Simulation summary

Crystal	Symmetry	System	Method	Calculated E$_{gap}$ [eV]	experiment
MgCd$_{3}$S$_{4}$	P3m1	+3% uniaxial strain parallel to [0001]	PBEsol+D3(BJ)	1.54	-
LaBiO$_{4}$	C2/c	-	GW (G0W0@PBEsol)	2.47	-
Na$_{3}$As	P6$_{3}$/mmc	lattice fixed to that of Na$_{3}$Sb	DFT-HSE06	0.34	-
CsIrTe$_{2}$	R$\bar{3}$m	ε = +2.25% along [0001], all other strain components zero	WC	0.72	-
Sc$_{4}$Se$_{3}$STe$_{2}$	C2	(010) in-plane biaxial strain of +1%	HSE03+SOC	1.23	-
Nb$_{2}$VRh	P4/mmm	(001) in-plane biaxial strain of +1.5%	DFT-HSE06	0.00	-
Si$_{3}$Ge$_{7}$	R3m	+2% equibiaxial strain in (0001), other strain components zero	DFT-HSE06	0.76	-
TiSiC2	P63mc	on the lattice of HfSiC2	PBEsol+DMFT	1.24	-
SrCaSbI	R3m	-	LMBJ	1.74	-
Cs$_{2}$Mg$_{2}$Si$_{2}$O$_{7}$	P$\bar{3}$1m	-	DFT-PBEsol	4.40	-
BaSrPt$_{2}$Ge$_{6}$	Amm2	-1% uniaxial strain parallel to [001]	DFT-PBEsol	0.00	-
MgY$_{4}$Se$_{7}$	Cm	ε = +3% along [010], all other strain components zero	DFT-HSE06	1.51	-
Hf$_{2}$InN	P6$_{3}$/mmc	-	DFT-HSE06	0.00	-
KAg$_{2}$SbSe$_{4}$	I$\bar{4}$2m	+1% equibiaxial strain in (100), other strain components zero	DFT-r2SCAN	0.30	-
InGaZnO$_{4}$	R3m	-	DD-RSH-CAM	4.29	InGaZnO4 (phase not stated): band gap = 3.4 eV
Mg$_{2}$AgInSe$_{4}$	I$\bar{4}$2m	(100) in-plane biaxial strain of -1.5%	DD-r²SCANH	2.67	-
Sr$_{2}$ScSbO$_{6}$	Fm$\bar{3}$m	-	DFT-HSE06	5.82	-
CsRbInGaO$_{4}$	I$\bar{4}$	under 9 GPa	mBJ	4.51	-
chalcopyrite CuGaTe$_{2}$	I$\bar{4}$2d	-	GLLB-SC	0.95	band gap = 1.23 eV (chalcopyrite)
ZrVCu2Ge4	P4mm	on the lattice of NbVCu2Ge4	DFT (LDA)	0.00	-
SrMg$_{2}$P$_{2}$	P$\bar{3}$m1	-	MS2	1.81	-
Cd$_{3}$SbBrCl$_{2}$	Pm	-	DFT-HSE06	1.23	-
h-BN	P63/mmc	-1.5% uniaxial strain along [1-100]	QSGW	6.93	unstrained BN (hexagonal (α-BN), P63/mmc): band gap = 6.0 eV (approximate)
CaMgSe$_{2}$	R3m	-	WC	2.11	-
Au$_{2}$SnGeBr$_{6}$	R$\bar{3}$	-	DFT-HSE06	1.87	-
In3Ga2As5	R3m	+1.5% biaxial strain in the (0001) plane	DFT-HSE06	0.35	-
Cs$_{2}$Rb$_{2}$AuBr$_{3}$	Cmmm	-	DD-PBE0+SOC	5.18	-
Pd$_{5}$Ag	P4/mmm	-	DFT-HSE06	0.00	-
MoWS$_{4}$	P$\bar{6}$m2	-	vdW-DF2	0.70	MoWS4 (alloy, P63/mmc): band gap = 1.4 eV (photoluminescence at ambient conditions)
In$_{3}$GaP$_{2}$As$_{2}$	Amm2	[100]–[010] shear strain: +2.25%	RS-DDH	0.58	-
NbIr$_{2}$	I4/mmm	-	BLYP	0.00	-
Al3P2As	Imm2	+1% biaxial strain in the (100) plane	mBEEF	1.97	-